| Formula | Space group | Case | Theory | Remark | Result | lab value |
|---|---|---|---|---|---|---|
| Ti3Ni2 | P-3m1, No. 164 | - | SevenNet-l3i5 (machine-learned potential) | - | softest optical mode frequency at q = 0 (negative if unstable) 119.0 cm⁻¹ | - |
| Sc2BC2 | I4/mmm | - | DFT-PBEsol | - | electron-phonon resistivity at 300 K 18 micro-ohm cm | - |
| rock-salt thallium bromide | Fm-3m, No. 225 | - | PET-OMAD-S (machine-learned potential) | without LO-TO splitting | highest phonon wavenumber at q = 0 (without LO–TO splitting) 60 cm⁻¹ | TlBr (Pm-3m): zone-centre TO phonon = 43 cm⁻¹ (infrared reflectivity oscillator fit) |
| MoVC2 | R-3m | - | PET-OMAD-S (machine-learned potential) | - | softest optical mode frequency at q = 0 (negative if unstable) -106.5 cm⁻¹ | - |
| TaVMoP3 | P3m1 | - | DFT-r2SCAN | - | softest optical mode frequency at q = 0 (negative if unstable) 145.6 cm⁻¹ | - |
| δ-AuSn | P63/mmc, No. 194 | ε_biax = -0.8% in the (11-20) plane | DFT-PBE | - | density of states within about 0.2 eV of the Fermi energy 0.325 states/eV per atom; average vF 11.47 10⁵ m/s; strain-induced change in total energy 0.861 meV/atom; average of the two in-plane principal stresses (tension taken as positive) -0.816 GPa | - |
| WC-type niobium nitride | P-6m2, No. 187 | - | DFT-r2SCAN | - | softest optical mode frequency at q = 0 (negative if unstable) 520.0 cm⁻¹ | - |
| LaZn | Pm-3m, No. 221 | - | DFT-PBEsol | - | average volume per atom 25 Å^3/atom | volume = 26.37 Å³/atom (diffraction) |
| L10 NbIr | - | - | DFT-r2SCAN | - | elastic stiffness c13 196.0 GPa; elastic stiffness c33 471.6 GPa; elastic stiffness c44 135.9 GPa; ħω_p (directional average) 7.868 eV; ab-plane unscreened plasma frequency 7.906 eV; Drude plasma energy ħω_p along the c axis 7.792 eV | - |
| Ti2RuAl | P4/mmm, No. 123 | - | DFT-r2SCAN | - | electron-phonon resistivity at 300 K 50 micro-ohm cm | - |
| ScInN2 | R3m, No. 160 | +1.6% (0001) biaxial strain, out-of-plane dimension fixed | DFT-PBEsol | - | average nearest-neighbor distance 2.121 angstrom; smallest first-neighbour distance of nitrogen 2.086 angstrom; maximum first-shell N–neighbour separation r_max 2.187 angstrom | - |
| InBSb2 | P-4m2, No. 115 | - | LAK | doubtful | density of states within about 0.2 eV of the Fermi energy 0.062 states/eV per atom | - |